Calculated properties

Na2TiGeO5 [P4/nmm, No. 129], neutral Ti_{Ge}, simulation box of 36 atoms / r2SCAN+rVV10 / calculated widest gap near the Fermi level: 3.898 eV / calculated gap between filled and empty levels: 3.898 eV
PtGeS2Se [C2/m, No. 12], neutral S_{Ge}, simulation box of 30 atoms / HSE03 / calculated widest gap near the Fermi level: 0.850 eV / calculated gap between filled and empty levels: 0.850 eV
Na2HgSe2 [I4/mmm, No. 139], neutral V_{Hg}, simulation box of 25 atoms / HSE06 / calculated widest gap near the Fermi level: 1.416 eV / calculated gap between filled and empty levels: 0.117 eV / net spin moment of the cell: 2 μB / largest spin moment on one atom: 0.504 μB
AgCr4AlS8 [F-43m, No. 216], neutral Ag_{i}, simulation box of 28 atoms / r2SCAN+rVV10 (remark: not the ground state; doubtful: the moment doesn't fit the electron count, so bands are partly filled on this k-mesh) / calculated widest gap near the Fermi level: 0.657 eV / calculated gap between filled and empty levels: 0.000 eV
BaCu4Se3 [Cmcm, No. 63] / HISS / calculated widest gap near the Fermi level: 0.955 eV / calculated gap between filled and empty levels: 0.955 eV
tetragonal strontium hafnate / PBEsol0 / calculated widest gap near the Fermi level: 6.456 eV / calculated gap between filled and empty levels: 6.456 eV; vs measured: SrHfO3 (cubic perovskite, Pm-3m): band gap = 6.1 eV
potassium uranate [I4/mmm, No. 139] / HISS / calculated widest gap near the Fermi level: 4.875 eV / calculated gap between filled and empty levels: 4.875 eV
chalcopyrite zinc tin antimonide, Y_{Sn}, dopant: Y, 12.5% / r²SCAN / calculated widest gap near the Fermi level: 0.296 eV / calculated gap between filled and empty levels: 0.000 eV; vs measured: undoped ZnSnSb2 (I-42d): band gap = 0.4 eV
In7AlP2Sb6 [Pm], Hf substituting for In (site 3 of 7), 1 in 14 / HSE06 / calculated widest gap near the Fermi level: 0.260 eV / calculated gap between filled and empty levels: 0.000 eV
Hg2InAlCl4 [Cm, No. 8] / DSH+SOC / calculated widest gap near the Fermi level: 1.681 eV / calculated gap between filled and empty levels: 1.681 eV
CsPS3 [Immm], Se substituting for S (5-fold site), 1 in 18 / HISS / calculated widest gap near the Fermi level: 3.429 eV / calculated gap between filled and empty levels: 3.429 eV
PbCd5S3Se3 [Cm, No. 8], neutral Li_{i}, simulation box of 36 atoms / HSE06 (remark: doubtful: the k-mesh, or the interpolation on it, may be too coarse) / calculated widest gap near the Fermi level: 1.482 eV / net spin moment of the cell: 1 μB / largest spin moment on one atom: 0.036 μB
Y4HfZrO10 [P-1] / r2SCAN+D3(BJ)-ATM / calculated widest gap near the Fermi level: 4.937 eV / calculated gap between filled and empty levels: 4.937 eV
cinnabar-type mercuric selenide [P3_221, No. 154], Pb_{Hg}, substitution level 1/12 / vdW-DF-C09 / calculated widest gap near the Fermi level: 0.619 eV / calculated gap between filled and empty levels: 0.619 eV; vs measured: undoped HgSe (F-43m): band gap = 0.0 eV (zero-gap material)
InGa3Al2Sb6 [C2], neutral Ga-on-Al antisite (site 2 of 2), 36-atom cell / evGW0@r2SCAN / calculated widest gap near the Fermi level: 1.107 eV / calculated gap between filled and empty levels: 1.107 eV
Cd6SSe2Te3 [C222, No. 21], Sb_{Se}, substitution level 1/4 / HSE06 / calculated widest gap near the Fermi level: 0.282 eV / calculated gap between filled and empty levels: 0.000 eV / largest spin moment on one atom: 0.404 μB